Simulation summary

CaF24Ni8 (Pm-3, cubic) by r2SCAN -> density 4.17 g/cm³, energy above competing phases 26 meV/atom, cohesive energy 4.02 eV/atom, states at Fermi level 0.18 per eV per atom
BPtS (P21/c, monoclinic), temperature: 300 by Boltzmann equation in PET-MAD, on a structure that the potential relaxed and DFT didn't -> share of the lattice thermal conductivity that is tunnelling between modes at 300 K by the Boltzmann equation in a learned potential 0.28 %, share of the heat-carrying phonons' scattering that is by four-phonon collisions at 300 K by the Boltzmann equation in a learned potential 3.5 %, free path beyond which half of the heat is carried at 300 K by the Boltzmann equation in a learned potential 165.3 nm, lattice thermal conductivity along a at 300 K by the Boltzmann equation in a learned potential 16.39 W/(m K), lattice thermal conductivity along b at 300 K by the Boltzmann equation in a learned potential 37.44 W/(m K), lattice thermal conductivity along c at 300 K by the Boltzmann equation in a learned potential 27.54 W/(m K)
Ti2ZnAl3 (Cmmm) by r2SCAN -> bulk modulus 117 GPa
α-IrSn4 by r2SCAN -> volume 23.3 Å³ per atom; vs measured: IrSn4 (I41/acd): volume 22.66 Å³/atom (diffraction)
BNiW (Pnma, orthorhombic) by PBEsol -> calculated band gap 0.00 eV
InSb (Pbam, orthorhombic) by HSE06 -> calculated least direct gap 0.45 eV; vs measured: InSb (zincblende, F-43m): band gap 0.17 eV (300 K)
Ag2Ga2TeS3 (C2) by HSE06 -> calculated band gap 1.90 eV
Mg2SiO4 (R-3) by HSE06 -> calculated band gap 6.04 eV; vs measured: Mg2SiO4 (forsterite, Pnma): band gap 8.7 eV (300 K, normal-incidence specular reflectance)
AlB4Mg2O(01-18) surface (P-3m1, trigonal) by r2SCAN -> surface energy 1.86 J/m²
Ir4Li3Mo2Os2Ta (Immm, orthorhombic) by r²SCAN+rVV10 -> formation energy -0.24 eV per atom
C3Nb2Zr (P4/nmm, tetragonal) by r2SCAN -> energy above competing phases 37 meV/atom
beta-O2Pt (Pnnm, orthorhombic), temperature: 600, doping: 21 by a constant relaxation time in r²SCAN with spin-orbit coupling -> Seebeck coefficient with 10²¹ electrons per cm³ at 600 K from the bands alone -238 μV/K, Seebeck coefficient with 10²¹ holes per cm³ at 600 K from the bands alone 226 μV/K